Calculated properties

* SbGa3Se4Te2 in Cm: PBEsol lowest optical phonon at the zone centre (negative if imaginary) 32.84 cm⁻¹
* TiNiCo4 in F-43m, cubic, in the unit cell of TiIrCo4: rev-vdW-DF2 (remark: doubtful) density of states within about 0.2 eV of the Fermi level 1.577 states/eV per atom, spin polarisation near the Fermi level -75.25 %, largest spin moment on one atom 1.413 μB
* MgZnCdS3 in P1, triclinic: HSE06 volume 23 Å³ per atom
* rock-salt GaN in Fm-3m, +3% biaxial strain in the (110) plane: r²SCAN (remark: without LO-TO splitting) highest zone-center phonon 225 cm⁻¹; vs observed: unstrained GaN (F-43m): highest zone-centre phonon 552 cm⁻¹
* InGaSTe in P-3m1, trigonal: BEEF-vdW shear modulus (Hill average) 9.26 GPa, Young's modulus (Hill average) 23.24 GPa, elastic constant C11 49.34 GPa, elastic constant C12 17.52 GPa, elastic constant C13 3.89 GPa, elastic constant C33 17.35 GPa
* V2Mn3Si in R-3m, rhombohedral: PBEsol magnetic moment 0.3 μB per atom
* Nb3W5 in Im-3m: PET-OMAD-S (machine-learned potential) shear modulus (Hill average) 82.27 GPa, Young's modulus (Hill average) 221.3 GPa, elastic constant C11 354.0 GPa, elastic constant C12 180.3 GPa, elastic constant C44 79.36 GPa, Poisson's ratio (Hill average) 0.345
* TaNb2Ag6In3 in Cmmm: PBEsol computed band gap 0.0 eV